Sb2Se2Te (space group R-3m), sheet, 2 layers by LDA => EA 5.01 eV
h-NSc (space group P6_3/mmc), (11-20) face, 5.5 Å slab by LAK => EA 2.22 eV
BrKO3 (space group R3m), (11-20) face, 8.9 Å slab by r²SCAN => EA 2.10 eV
Bi2O2Se (space group I4/mmm), (100) face, 7.7 Å slab by PW91 => EA 3.41 eV
Bi2SSeTe, two-dimensional crystal by HSE06 (remark: doubtful) => EA 4.88 eV
GeSb2Se4 (space group R-3m), (11-20) face, 3.8 Å slab by r²SCAN => EA 3.95 eV
InGaS2 (space group P-3m1), sheet, 1 layer by r2SCAN+D4 (remark: doubtful) => EA 4.40 eV
N2SnZn (space group Pca2_1), (100) face, 8.9 Å slab by PBE+D3(BJ) => EA 4.90 eV
ordered WSe1.5Te0.5 (space group P2_1/m), two-dimensional crystal, thickness of 2 layers by optB86b-vdW => EA 3.62 eV
AlInPSb (space group P3m1), (11-20) face, 8.5 Å slab by PBE+D3 => EA 3.77 eV
AlGaIn2N4 (space group P3m1), (11-20) face, 6.7 Å slab by GGA-PBE => EA 4.48 eV
MoSe2, sheet by GGA-PBEsol => EA 3.93 eV
ordered Ga0.8Al0.2P (space group I-4), (100) face, 17.4 Å slab by PBE+D3 => EA 3.31 eV
Cd5S2SeTe2 (space group R3m), (11-20) surface, 4.3 Å film by GGA-PBEsol => EA 3.65 eV
In6Se5S (space group Cm), sheet, 1 layer by vdW-DF-cx => EA 4.38 eV
Si2CGe (space group Pmn21), (100) surface, 6.6 Å film by PBE+D3(BJ) => EA 4.30 eV
GeP (space group C2/m), two-dimensional crystal, 1L nanosheet by HSE06@PBE => EA 3.62 eV
zircon-type O4SiZr, (110) face, 7.0 Å slab by GGA-PBE => EA 3.57 eV
In3As2Sb (space group I-4m2), (100) surface, 6.6 Å film by GGA-PBEsol => EA 4.55 eV
orthorhombic BaBr2 (space group Pnma), (001) face, 4.9 Å slab by PBE0@PBE => EA 1.67 eV
AsCa2 (space group I4/mmm), (100) face, 4.6 Å slab by GGA-PBE => EA 2.33 eV
ClLi4N (space group R-3m), (11-20) face, 5.4 Å slab by r²SCAN => EA 1.34 eV
tetragonal GeS2 (space group I-42d), (110) surface, 13.8 Å film by r²SCAN => EA 4.60 eV
Al2GaInO6 (space group P-3m1), (10-10) face, 8.2 Å slab by revPBE => EA 3.91 eV
ordered Ge0.5Sn0.5O2 (space group P2_1/c), (001) face, 7.7 Å slab by GGA-PBE => EA 5.98 eV
ordered Ga0.5Al0.5Sb (space group R3m), (11-20) face, 13.0 Å slab by rSCAN => EA 4.14 eV
orthorhombic GeS (space group Pnma), sheet, 2 layers by TPSS => EA 3.39 eV [observed: GeS (Pnma): electron affinity 4.11 eV (photoemission ionisation energy minus band gap)]
Se2Si (space group I-42d), (110) face, 12.1 Å slab by AM05 => EA 4.16 eV
beta-Si3N4 (space group P63/m), (0001) surface, 4.4 Å film by LDA => EA 4.88 eV [observed: Si3N4 (amorphous): electron affinity 2.1 eV]
HfO4Sn (space group Cmmm), (100) face, 10.2 Å slab by GGA-PBEsol => EA 6.19 eV
NiPS3 (space group C2/m), two-dimensional crystal, thickness of 2 layers by r2SCAN+rVV10 (remark: not the ground state) => EA 4.91 eV
chalcopyrite CuInS2 (space group I-42d), (110) surface, 5.8 Å film by r²SCAN => EA 4.12 eV [observed: CuInS2 (chalcopyrite, I-42d): electron affinity 4.04 eV]